Calculated properties

Crystal & Space group & Case & Method & Remark & Result & measured \\
\hline
hexagonal YCuSi & No. 194 & scandium substituting for yttrium, 1 of 8 replaced & DFT (r2SCAN) & - & lattice parameter a 4.087 Å; unit-cell edge length c 7.592 Å; avg. dopant–NN distance (12 neighbors) 2.988 Å; volume change per atom -1.688 % & - \\
orthorhombic pentaniobium trisilicide (Nb$_{5}$Si$_{3}$) & No. 69 & germanium substituting for silicon (9-fold site), 1 of 12 replaced & DFT (r2SCAN) & - & lattice parameter a 9.328 Å; cell parameter along the b axis 9.325 Å; unit-cell edge length c 11.89 Å; avg. dopant–NN distance (9 neighbors) 2.622 Å; volume change per atom 0.379 % & - \\
lithium niobate-type zinc metagermanate & - & platinum substituting for germanium, 1 of 8 replaced & DFT (r2SCAN) & - & lattice parameter a 5.053 Å; unit-cell edge length c 13.14 Å; avg. dopant–NN distance (6 neighbors) 2.015 Å; volume change per atom 1.621 % & - \\
trigonal GeBi$_{2}$Sb$_{2}$Te$_{7}$ & No. 164 & chlorine substituting for tellurium (next to 3 Sb), 1 of 21 replaced & rev-vdW-DF2 & - & lattice parameter a 4.377 Å; unit-cell edge length c 23.37 Å; avg. dopant–NN distance (3 neighbors) 3.004 Å; volume change per atom -0.043 % & - \\
Pd3AgCu2 & P4/mmm & - & DFT (r2SCAN) & - & lattice parameter a 2.955 Å; unit-cell edge length c 9.754 Å & - \\
monoclinic TaNb$_{4}$Se$_{2}$S$_{2}$ & No. 12 & bromine substituting for sulfur, 1 of 6 replaced & DFT (r2SCAN) & - & lattice parameter a 13.82 Å; cell parameter along the b axis 3.376 Å; unit-cell edge length c 9.746 Å; avg. dopant–NN distance (6 neighbors) 2.939 Å; volume change per atom 1.310 % & - \\
monoclinic BaSr$_{2}$SnN & No. 10 & europium substituting for barium, 1 of 6 replaced & DFT (PBEsol) & - & lattice parameter a 5.220 Å; cell parameter along the b axis 5.222 Å; unit-cell edge length c 5.238 Å; avg. dopant–NN distance (2 neighbors) 2.270 Å; volume change per atom -1.574 % & - \\
TaMo6 & R-3 & - & DFT (r2SCAN) & - & lattice parameter a 11.84 Å; unit-cell edge length c 2.754 Å; ρ 11.27 g/cc; mean NN distance 2.723 Å; minimum distance between any two atoms 2.718 Å & - \\
trigonal CsNaPH & No. 156 & - & hybrid DFT (HSE06) & - & lattice parameter a 5.105 Å; unit-cell edge length c 4.908 Å; ρ 2.817 g/cc; mean NN distance 2.240 Å; minimum distance between any two atoms 1.441 Å & - \\
IrAsTe & P213 & Se substituting for As, 1 in 8 & DFT (r2SCAN) & - & lattice parameter a 6.212 Å; avg. dopant–NN distance (4 neighbors) 2.591 Å; volume change per atom 0.387 % & - \\
trigonal Hf$_{3}$ZrSe$_{3}$Te$_{5}$ & No. 156 & - & r2SCAN+D3(BJ) & - & lattice parameter a 3.896 Å; unit-cell edge length c 26.29 Å & - \\
tetragonal Ni$_{3}$Fe & No. 123 & manganese substituting for nickel (next to 12 Ni), 1 of 24 replaced & DFT (r2SCAN) & - & lattice parameter a 2.491 Å; unit-cell edge length c 7.048 Å; avg. dopant–NN distance (12 neighbors) 2.511 Å; volume change per atom 0.877 % & - \\
tetragonal Fe$_{7}$Ni & No. 123 & manganese substituting for iron (site 2 of 3), 1 of 28 replaced & DFT (PBEsol) & doubtful & lattice parameter a 4.884 Å; unit-cell edge length c 3.454 Å; avg. dopant–NN distance (12 neighbors) 2.444 Å; volume change per atom 0.274 % & - \\
trigonal BiB$_{2}$O$_{4}$F & No. 145 & - & hybrid DFT (HSE06) & - & lattice parameter a 6.755 Å; unit-cell edge length c 6.459 Å & a = 6.715, c = 6.469 Å (diffraction) \\
stannite CCdTS & No. 121 & gallium substituting for tin, 1 of 4 replaced & DFT (r2SCAN) & - & lattice parameter a 5.542 Å; unit-cell edge length c 10.87 Å; avg. dopant–NN distance (4 neighbors) 2.298 Å; volume change per atom -1.649 % & - \\
trigonal CsCu$_{3}$S$_{2}$ & No. 164 & - & DFT (r2SCAN) & - & lattice parameter a 5.312 Å; unit-cell edge length c 6.704 Å & - \\
triclinic silicon dioxide (SiO$_{2}$) & No. 1 & - & DFT (r2SCAN) & - & lattice parameter a 4.918 Å; cell parameter along the b axis 7.086 Å; unit-cell edge length c 7.095 Å; ρ 1.949 g/cc; mean NN distance 1.613 Å; mean bond length at the Si site for 4-fold coordination 1.618 Å & density 2.281 g/cm³ (α-tridymite, triclinic (pseudo-orthorhombic)) \\
ZnVO3 & Cmcm & - & hybrid DFT (HSE06) & - & lattice parameter a 5.276 Å; cell parameter along the b axis 10.14 Å; unit-cell edge length c 5.213 Å; ρ 3.913 g/cc; mean NN distance 1.812 Å; minimum distance between any two atoms 1.635 Å & - \\
monoclinic CsLiCd$_{3}$O$_{4}$ & No. 8 & - & DFT (PBEsol) & - & lattice parameter a 12.09 Å; cell parameter along the b axis 3.749 Å; unit-cell edge length c 8.547 Å; ρ 6.349 g/cc; mean NN distance 2.194 Å; β (conventional cell) 133.0 ° & - \\
monoclinic In$_{4}$Sn & No. 12 & - & DFT (PBEsol) & doubtful: the k-mesh, or the interpolation on it, may be too coarse & lattice parameter a 9.333 Å; cell parameter along the b axis 9.175 Å; unit-cell edge length c 6.334 Å & - \\
monoclinic In$_{8}$PAs$_{3}$Sb$_{4}$ & No. 8 & germanium substituting for antimony (site 2 of 4), 1 of 12 replaced & DFT (r2SCAN) & - & lattice parameter a 7.686 Å; cell parameter along the b axis 4.440 Å; unit-cell edge length c 29.28 Å; avg. dopant–NN distance (4 neighbors) 2.606 Å; volume change per atom -1.046 % & - \\
rhombohedral Sc$_{2}$BiTe & No. 160 & - & DFT (r2SCAN) & - & lattice parameter a 4.127 Å; unit-cell edge length c 21.69 Å & - \\
HfNbSe2Te2 & Cm & - & r2SCAN+D3(BJ) & - & lattice parameter a 14.46 Å; cell parameter along the b axis 3.700 Å; unit-cell edge length c 6.448 Å; ρ 7.264 g/cc; mean NN distance 2.686 Å; mean bond length at the Se site for 3-fold coordination 2.625 Å & - \\
orthorhombic potassium niobium oxide & - & nitrogen substituting for oxygen (5-fold site), 1 of 24 replaced & DFT (r2SCAN) & - & lattice parameter a 3.988 Å; cell parameter along the b axis 5.725 Å; unit-cell edge length c 5.736 Å; avg. dopant–NN distance (2 neighbors) 2.044 Å; volume change per atom 0.622 % & - \\
hexagonal SrTa$_{4}$O$_{11}$ & No. 182 & gold substituting for tantalum (site 1 of 2), 1 of 8 replaced & DFT (r2SCAN) & - & lattice parameter a 6.252 Å; unit-cell edge length c 12.32 Å; avg. dopant–NN distance (6 neighbors) 1.988 Å; volume change per atom -0.635 % & - \\
monoclinic Y$_{3}$Ag$_{2}$Si$_{4}$ & No. 12 & - & DFT (r2SCAN) & - & lattice parameter a 10.73 Å; cell parameter along the b axis 4.240 Å; unit-cell edge length c 8.211 Å; ρ 5.439 g/cc; mean NN distance 2.606 Å; β (conventional cell) 103.5 ° & - \\
trigonal Nb$_{2}$Pt$_{3}$S$_{8}$Se$_{2}$ & No. 164 & - & rVV10 & - & lattice parameter a 3.573 Å; unit-cell edge length c 27.70 Å & - \\
tetragonal RuFeIr$_{6}$ & No. 123 & cobalt substituting for iron, 1 of 4 replaced & DFT (r2SCAN) & - & lattice parameter a 3.819 Å; unit-cell edge length c 7.626 Å; avg. dopant–NN distance (12 neighbors) 2.698 Å; volume change per atom -0.232 % & - \\
cubic indium disilicate (In$_{2}$Si$_{2}$O$_{7}$) & No. 227 & - & DFT (r2SCAN) & - & lattice parameter a 9.442 Å; ρ 6.278 g/cc; mean NN distance 1.865 Å; mean bond length at the In site for 2-fold coordination 2.044 Å & a = 9.413 Å (powder, X-ray diffraction); In2Si2O7 (C2/m): density 5112 kg/m³, or 5.112 g/cm³ \\
TeS2 & C2 & Se substituting for S, 1 in 16 & r2SCAN+D3(BJ) & - & lattice parameter a 7.923 Å; cell parameter along the b axis 4.184 Å; unit-cell edge length c 4.927 Å; mean separation between the doped site and its nearest neighbour (NN) 2.252 Å; volume change per atom 0.524 % & - \\
trigonal Sr$_{3}$ScTi$_{2}$O$_{9}$ & No. 164 & zirconium substituting for strontium (site 2 of 2), 1 of 6 replaced & DFT (PBEsol) & - & lattice parameter a 5.581 Å; unit-cell edge length c 6.900 Å; volume change per atom 0.355 % & - \\
ScW2Al4 & I4/mmm & - & DFT (r2SCAN) & - & lattice parameter a 6.603 Å; unit-cell edge length c 5.292 Å & - \\